DFT results

Compound	Space group	Case	Method	Result	expt.
diaspore (aluminium oxide hydroxide)	-	-	r2SCAN+rVV10	formation energy from the elements -2.5 eV per atom	formation enthalpy = -999 kJ/mol (diaspore, 298 K)
LiMn₂HS₂	I4̄m2	-	DFT (r2SCAN)	total magnetic moment per atom 0.0 Bohr magnetons per atom	-
Cu2ZnTiS4	Pmn21	-	DFT (r2SCAN)	D_calc 4.05 g/cc; energy relative to competing phases 40 meV per atom; crystal binding energy relative to isolated atoms 4.12 eV per atom	-
BiCu₂TeBr₃	P3m1	-	HSEsol	V/N 28 Å³ per atom	-
BaSn2	P63/mmc	-	DFT (r2SCAN)	V/N 36 Å³ per atom	BaSn2 (P-3m1): volume = 34.65 Å³/atom (293 K, diffraction)
GaPO4	C2221	-	hybrid DFT (HSE06)	formation energy from the elements -2.2 eV per atom	GaPO4 (trigonal, P3121): formation enthalpy = -1413 kJ/mol, or -2.441 eV/atom
NbGeSb	P4/nmm	-	r2SCAN+rVV10	total magnetic moment per atom 0.0 Bohr magnetons per atom	-
PbBi₂O₄Br₂	I4/mmm	-	r2SCANh	total magnetic moment per atom 0.0 Bohr magnetons per atom	-
LaScS₄	P2₁	-	hybrid DFT (HSE06)	calculated E_g^dir 1.76 eV	-
NaTe	P6₃/mmc	spin-paired calculation	hybrid DFT (HSE06)	formation energy from the elements -0.8 eV per atom	NaTe (phase not stated): formation enthalpy = -173.3 kJ/mol
La₃CrAs₅	P6₃/mcm	-	r2SCAN+rVV10	total magnetic moment per atom 0.0 Bohr magnetons per atom	-
Ag₂BeI₄	I4̄2m	-	hybrid DFT (HSE06)	calculated E_g^dir 3.60 eV	-